Calculated properties

| crystal | space group | case | method | remark | result | experimental value |
|---|---|---|---|---|---|---|
| Na2ZnSnCl6 | R3 | - | hybrid DFT (HSE06) | - | mean atomic volume 25.7 Å3/atom | - |
| barium lutetium oxide BaLu<sub>2</sub>O<sub>3</sub> | P-3m1 | - | AM05 | - | softest optical mode frequency at q = 0 (negative if unstable) 77.64 cm⁻¹ | - |
| scheelite-type ZrGeO<sub>4</sub> | - | - | DFT (r2SCAN) | - | enthalpy of formation -2.85 eV per atom | - |
| SnSrSSe | P4/mmm | on the lattice of SrPbSSe | hybrid DFT (HSE06) | - | theoretical E<sub>g</sub> 0.56 eV | - |
| lithium scandium telluride LiScTe<sub>2</sub> | P-3m1 | - | MACE-MPA-0 (machine-learned potential) | - | bulk modulus B<sub>0</sub> 37 GPa | - |
| TaNb2Au6Pb3 | Cmmm | on the lattice of TaNb2Au6Ga3 | DFT (r2SCAN) | - | softest optical mode frequency at q = 0 (negative if unstable) 65.67 cm⁻¹ | - |
| MgCdPb2Sb4 | I-4 | - | DFT (r2SCAN) | - | mean atomic volume 36.5 Å3/atom | - |
| Al<sub>3</sub>InP<sub>2</sub>As<sub>2</sub> | Cm | - | GAM | - | enthalpy of formation 0.05 eV per atom | - |
| Mg2Mn3O8 | P63mc | - | DFT (r2SCAN) | - | theoretical E<sub>g</sub> 1.79 eV | - |
| rubidium gold fluoride Rb<sub>2</sub>AuF<sub>5</sub> | P4/mmm | on the lattice of Rb2CuF5 | hybrid DFT (HSE06) | - | density of electronic states g(E) within roughly 0.2 eV on either side of the Fermi level 0.577 states/eV per atom | - |
| Nb-Rh-Ga compound NbRh<sub>3</sub>Ga<sub>2</sub> | P4/mmm | - | DFT-LDA | doubtful: it includes the strain energy of another functional's geometry | enthalpy of formation -0.66 eV per atom | - |
| HfMnCuRh | F-43m | on the lattice of HfMnIrRh | PET-OMat-S (machine-learned potential) | without LO-TO splitting | highest phonon wavenumber at q = 0 (without LO–TO splitting) 180 cm⁻¹ | - |
| K4GaBr5 | I4 | - | DFT (PBEsol) | - | mean atomic volume 34.0 Å3/atom | - |
| CaLaTeSe | R3m | - | DFT (PBEsol) | - | density of electronic states g(E) within roughly 0.2 eV on either side of the Fermi level 0.451 states/eV per atom; average electron speed at the Fermi level 5.025 10⁵ m/s; G<sub>VRH</sub> 29.99 GPa; Hill-averaged Young's modulus 76.27 GPa; elastic constant C<sub>11</sub> 93.48 GPa; elastic constant C<sub>12</sub> 28.44 GPa | - |
| Ti-Ru-Al compound TiRuAl<sub>4</sub> | Cmmm | - | hybrid DFT (HSE06) | - | density of electronic states g(E) within roughly 0.2 eV on either side of the Fermi level 0.228 states/eV per atom | - |
| Ca<sub>2</sub>Ge<sub>2</sub>Te<sub>3</sub>Se | Pm | - | DD-r²SCANH | - | theoretical E<sub>g</sub> 2.11 eV | - |
| Ta-Ru compound Ta<sub>2</sub>Ru | I4/mmm | - | hybrid DFT (HSE06) | - | softest optical mode frequency at q = 0 (negative if unstable) 154.2 cm⁻¹ | - |
| Al<sub>2</sub>InP<sub>2</sub>As | I-4m2 | -1.5% biaxial strain in the (110) plane | DFT (r2SCAN) | - | mean atomic volume 22.5 Å3/atom | - |
| AlBN2 | R3m | +1.5% shear strain between [1-100] and [0001] | PBEsol on HSE06 bands + SOC | - | isotropically averaged electron mobility μ<sub>e</sub> at 300 K 258.3 cm² V⁻¹ s⁻¹ | - |
| CdMgSi<sub>2</sub>As<sub>4</sub> | I-4 | - | DFT-LDA | - | directional harmonic mean hole mass ⟨1/m<sub>h</sub>*⟩⁻¹ 0.205 mₑ; G<sub>VRH</sub> 31.65 GPa; Hill-averaged Young's modulus 82.46 GPa; maximum zone-centre phonon frequency ω<sub>max</sub> of the modelled cell 392.6 cm⁻¹; enthalpy of mixing ΔH<sub>mix</sub> from the I-42d end members MgSiAs<sub>2</sub> and CdSiAs<sub>2</sub> -1.376 meV/atom; Poisson's ratio (Hill) 0.303 | - |
| D022 Ni<sub>3</sub>V | - | +1.5% biaxial strain in the (001) plane | DFT (r2SCAN) | - | unit-cell edge length a 3.542 Å; cell parameter along the c axis 7.015 Å; density 8.566 g/cm3; mean nearest-neighbour distance 2.493 Å; shortest Ni–X distance (X in the first shell) 2.493 Å; longest center-to-vertex distance in the Ni coordination polyhedron 2.505 Å | unstrained Ni3V (I4/mmm): a = 3.522, c = 7.184 Å (diffraction) |
| yttrium niobium oxide YNbO<sub>4</sub> | P2/c | - | hybrid DFT (HSE06) | without LO-TO splitting | highest phonon wavenumber at q = 0 (without LO–TO splitting) 825 cm⁻¹ | YNbO4 (M fergusonite (monoclinic), C2/c): highest zone-centre phonon = 832 cm⁻¹ (Raman-active modes only, Raman spectroscopy) |
| calcium yttrium sulfide Ca<sub>2</sub>YS<sub>3</sub> | P-3m1 | -3% uniaxial strain along [0001] | DFT-LDA | - | density of electronic states g(E) within roughly 0.2 eV on either side of the Fermi level 0.214 states/eV per atom; E<sub>strained</sub> − E<sub>unstrained</sub> 5.843 meV/atom; applied uniaxial stress (σ > 0 for tension) -2.930 GPa | - |
| Hg<sub>3</sub>MgSeTe<sub>3</sub> | R3m | -0.8% biaxial strain in the (0001) plane | SOGGA | - | softest optical mode frequency at q = 0 (negative if unstable) 16.50 cm⁻¹ | - |